How well do first-principles methods describe Na2Ca3Si3O10 (C2/c)?

Volume
- calculated, PBE0: 13.24 Å³/atom
- calculated, r²SCAN: 13.12 Å³/atom
- lab: 13.76 Å³/atom (diffraction)